DFT results

Compound	Space group	System	Theory	Remark	Result	experiment
ordered GaP0.25As0.75	P3m1	-	PBE	-	calculated largest energy gap near the Fermi level 0.422 eV; calculated energy gap between occupied and unoccupied states 0.422 eV	GaP0.25As0.75 (alloy, F-43m): band gap = 1.72 eV (film, photoluminescence)
zinc-blende AlP	F-43m	Ge substituting for Al, 1 in 16	r2SCAN	doubtful: it includes the strain energy of another functional's geometry	energy of substitution 2.42 eV	-
AlB2N2P	Imm2	-	MACE-MPA-0 (machine-learned potential)	-	formation energy per atom -0.53 eV per atom	-
Cu2Co	C2/m	-	PBEsol	-	minimum interatomic distance 2.374 Å	-